Simulation summary

TaGa₂Ag (Fmmm, No. 69)
functional: PBEsol
electronic DOS in a window of about ±0.4 eV centered on the Fermi energy: 0.849 states/eV per atom

SnGeSi (P3m1, No. 156), bismuth replacing germanium (next to 3 Ge and 1 Sn), 1 out of 8
functional: r²SCAN+D3(BJ)
electronic DOS in a window of about ±0.4 eV centered on the Fermi energy: 0.127 states/eV per atom

AuBiTe4 (P2/m), neutral Te vacancy (3-fold site), 24-atom cell
functional: LDA
electronic DOS in a window of about ±0.4 eV centered on the Fermi energy: 0.425 states/eV per atom

In2TeP (R-3m)
functional: LDA
electronic DOS in a window of about ±0.4 eV centered on the Fermi energy: 0.260 states/eV per atom

CoSn₂ (cobalt distannide) (I4/mcm, No. 140)
functional: PBE
electronic DOS in a window of about ±0.4 eV centered on the Fermi energy: 0.600 states/eV per atom

Ti2CoNiSi8 (Cmmm)
functional: rev-vdW-DF2
electronic DOS in a window of about ±0.4 eV centered on the Fermi energy: 0.384 states/eV per atom

KCu₄Se₃ (P4/mmm, No. 123), neutral nitrogen in an interstitial position, calculated in a cell of 32 atoms
functional: r2SCAN
electronic DOS in a window of about ±0.4 eV centered on the Fermi energy: 0.392 states/eV per atom

2H-BaCoO3 (P63/mmc)
functional: r2SCAN
electronic DOS in a window of about ±0.4 eV centered on the Fermi energy: 0.377 states/eV per atom
spin polarization around the Fermi energy: -93.64 %
largest local spin magnetic moment μ_spin: 0.798 μ_B
expt.: ordered moment = 0.53 μB (hexagonal, chains of face-sharing CoO6 octahedra, for Co, neutron powder diffraction)

HfAgGa₂ (P4/mmm, No. 123)
functional: PBE
electronic DOS in a window of about ±0.4 eV centered on the Fermi energy: 0.351 states/eV per atom

InAl₅As₆ (P-3m1, No. 164), germanium replacing arsenic (site 2 of 3), 1 out of 18
functional: r²SCAN+D3(BJ)
electronic DOS in a window of about ±0.4 eV centered on the Fermi energy: 0.236 states/eV per atom

CdI2-type cobalt dioxide, nitrogen replacing oxygen, 1 out of 18
functional: LDA
electronic DOS in a window of about ±0.4 eV centered on the Fermi energy: 0.871 states/eV per atom
spin polarization around the Fermi energy: -29.29 %
total magnetization of the cell: 5.397 μ_B
largest local spin magnetic moment μ_spin: 0.582 μ_B

cubic potassium copper trifluoride, gold replacing copper, 14.3% Au-doped
functional: revPBE+D3(BJ)
electronic DOS in a window of about ±0.4 eV centered on the Fermi energy: 0.311 states/eV per atom

A15 Mo₃Ga, zinc replacing gallium, 1 out of 8
functional: PBEsol
electronic DOS in a window of about ±0.4 eV centered on the Fermi energy: 0.434 states/eV per atom

TiAl₃ (titanium trialuminide) (C2/m, No. 12), manganese replacing titanium, 1 out of 6
functional: r2SCAN
electronic DOS in a window of about ±0.4 eV centered on the Fermi energy: 0.544 states/eV per atom
spin polarization around the Fermi energy: -0.49 %
total magnetization of the cell: 2.168 μ_B
largest local spin magnetic moment μ_spin: 3.355 μ_B

Ag₇In₃ (P3m1, No. 156)
functional: PBE+D3
electronic DOS in a window of about ±0.4 eV centered on the Fermi energy: 0.325 states/eV per atom

IrPtCu (P3m1)
functional: PBE
remark: doubtful
electronic DOS in a window of about ±0.4 eV centered on the Fermi energy: 1.139 states/eV per atom